HSE gives HgZn4SeTe4 (Cm) a computed bandgap of 1.30 eV.
EAM (force field) gives Ag7Cu2 (P-1) an average volume per atom of 16.2 Å^3/atom.
r2SCAN+D3(BJ) gives aluminum chloride oxide (Pca21) a harmonic average of the effective mass of holes over crystal directions of 1.616 m0.
BEEF-vdW gives a Br-for-S substitution in PtSbS (P213) (sublattice concentration 1/8) a density of states N(E) averaged over approximately E_F ± 0.4 eV of 0.402 states/eV per atom.
HSE gives Ge substituting for Si in stannite Cu2HgSiTe4 (I-42m) (1 in 5) a computed largest eigenvalue gap in the neighborhood of the Fermi level of 0.844 eV and a computed energy of the lowest unoccupied state relative to the highest occupied state of 0.844 eV.
HSE predicts that a (100) slab of CaPdNiP2 (I-4m2) (4.0 Å thick) (remark: doubtful: it includes the strain energy of another functional's geometry) has a surface energy γ of 0.95 J/m².
r²SCAN predicts that a (010) slab of Mg2Pb2Se3Te (P1) (4.2 Å thick) has a surface energy γ of 0.24 J/m².
OFR2 predicts that CdZnSSe (Pmn21) has a computed direct band gap of 1.276 eV. As measured, Cd0.5Zn0.5S0.5Se0.5 (wurtzite, P63mc) has a band gap of 2.45 eV (film, 300 K, optical transmission).